DFT results

crystal & symmetry & case & method & remark & result & experimental value \\
\hline
CdMgZn2Se2Te2 & Cmm2 & - & HSE06@PBE & - & calculated band gap 1.72 eV & - \\
Al2 N1 P1 & R3m, #160 & - & LDA & without LO-TO splitting & top optical phonon 657 cm-1 & - \\
La1 O1 S1 & Cmce, #64 & +0.75% uniaxial strain along [100] & r2SCAN0 & - & calculated band gap 3.35 eV & La1 O1 S1 (Cmce): optical gap 2.56 eV (the onset of absorption within the sulphur pairs, at an unstated temperature, by diffuse reflectance, on a powder) \\
Al1 Co2 Ir1 & P4/mmm, #123 & - & PBEsol & - & Drude plasma energy (along c) 3.987 eV; resistivity times mean free path, ρλ (mean over directions) 6.931 10⁻¹⁶ Ω m²; resistivity times mean free path, ρλ (in the basal plane) 5.982 10⁻¹⁶ Ω m²; resistivity times mean free path, ρλ (along c) 10.15 10⁻¹⁶ Ω m²; Poisson's ratio (Hill average) 0.284; longitudinal speed of sound in a polycrystal 5.850 km/s & - \\
lithium indium ditelluride & R3m, #160 & - & optB88-vdW & - & volume 33.1 Å³/atom & - \\
B1 Pd5 & I4/mmm, #139 & -1.2% uniaxial strain along [110] & WC & - & calculated band gap 0.00 eV & - \\
Cd1 Li3 & Fm-3m, #225 & +1.5% uniaxial strain along [111] & SCAN & - & energy relative to the unstrained cell 0.498 meV/atom; uniaxial stress, positive in tension 0.639 GPa & - \\
Sc2Se2Te & I-4m2 & - & RPBE & doubtful: the gap is so narrow that the bands may be inverted & hole mass (harmonic mean over directions) 1.022 m_e & - \\
TaNbRu2 & P4mm & +4.5% biaxial strain in the (110) plane & PET-OMat-S (machine-learned potential) & - & volume 16.6 Å³/atom & - \\
RhCu3 & Cmmm & - & PBEsol & - & volume 12.1 Å³/atom & - \\
As2 F2 O1 Sr2 Ti2 & I4/mmm, #139 & - & LAK & - & density of states within about 0.2 eV of the Fermi level 0.387 states/eV per atom & - \\
Al3 Ga1 In2 N6 & P3m1, #156 & - & PW91 & - & hole mass (harmonic mean over directions) 0.798 m_e & - \\
Ta3Nb4N7 & I4/mmm & - & MACE-MPA-0 (machine-learned potential) & - & volume 11.0 Å³/atom & - \\
A15 Mo3Ga & - & - & PET-OMAD-S (machine-learned potential) & - & volume 14.8 Å³/atom & volume 15.06 Å³/atom (40 K, diffraction) \\
Ni1 Ru2 Si6 & I4/mmm, #139 & - & PET-OMat-S (machine-learned potential) & - & lowest optical phonon at the zone centre (negative if imaginary) 94.63 cm⁻¹ & - \\
YbTiWO6 & P4mm & on the lattice of YbHfWO6 & PBEsol & - & mean distance from the Ti site to its 5 nearest neighbours 1.951 Å & - \\
F6 In1 K3 & Fm-3m, #225 & - & GLLB-SC & - & mean electron mass 0.77 m_e & - \\
Ba2 Ge1 & Pnma, #62 & +2% uniaxial strain along [100], other dimensions held & SevenNet-l3i5+D3(BJ) (machine-learned potential) & - & energy relative to the unstrained cell 1.635 meV/atom; uniaxial stress, positive in tension 0.666 GPa & - \\
Zn3Al2Ge3N8 & Cmm2 & +2.25% biaxial strain in the (001) plane & PBEsol & - & longest distance from Al to its first shell of neighbours 2.016 Å; strain normal to the (001) plane -3.064 % & - \\
NiAs-type nickel monotelluride & - & -2% uniaxial strain along [0001] & PBEsol & - & mean transverse strain 0.591 % & - \\
L12 Pt3Fe & Pm-3m & - & PW91 & - & energy of formation -0.22 eV/atom & formation enthalpy -82.6 kJ/mol, or -0.214 eV per atom (give or take 0.024) \\
Ga1 Li1 Nb2 O6 & Pmm2, #25 & at 8 GPa & r2SCAN & - & lattice constant a 2.986 Å; lattice constant b 9.319 Å; lattice constant c 3.968 Å; density 5.389 g/cm³; mean distance to the nearest neighbour 1.871 Å; mean distance from the Ga site to its 4 nearest neighbours 1.830 Å & - \\
Bi1 Si3 & Im-3m, #229 & +2% biaxial strain in the (001) plane & r2SCAN & - & volume 21.6 Å³/atom & - \\
As3 Hf1 Se1 Zr1 & P4mm, #99 & - & PET-OMat-S (machine-learned potential) & - & volume 19.5 Å³/atom & - \\
Bi4 O4 Se1 Te1 & Cmmm, #65 & - & MACE-MPA-0 (machine-learned potential) & - & energy of formation -1.06 eV/atom & - \\
TaNb3 & Fm-3m & - & PET-OMat-S (machine-learned potential) & - & shear modulus (Hill average) 10.82 GPa; Young's modulus (Hill average) 31.80 GPa; elastic constant C11 221.1 GPa; elastic constant C12 147.7 GPa; elastic constant C44 3.21 GPa; Poisson's ratio (Hill average) 0.469 & - \\
Na2Mg2CS & P4mm & - & PET-MAD-S 1.6 (machine-learned potential) & - & elastic constant C44 14.26 GPa; Poisson's ratio (Hill average) 0.246; longitudinal speed of sound in a polycrystal 6.196 km/s; transverse speed of sound in a polycrystal 3.595 km/s; elastic Debye temperature 451.3 K & - \\
SnGe2Se3 & C2/m & - & PBE & - & lattice constant a 21.28 Å; lattice constant b 4.095 Å; lattice constant c 7.136 Å; density 5.671 g/cm³; mean distance to the nearest neighbour 2.833 Å; β of the conventional cell 109.4 ° & - \\
InS & - & sheet, on the lattice of InSe & PBE & - & calculated smallest direct gap 1.391 eV & - \\
TaMoC2 & C2/m & - & PBE & - & mean distance from the Mo site to its 6 nearest neighbours 2.213 Å & - \\
rutile vanadium(IV) oxide & - & +2.4% biaxial strain in the (110) plane, other dimensions held & PBEsol & - & net moment 0.33 μB/atom & - \\
WNbCo6 & P-6m2 & - & PBEsol & doubtful & energy of formation -0.19 eV/atom & - \\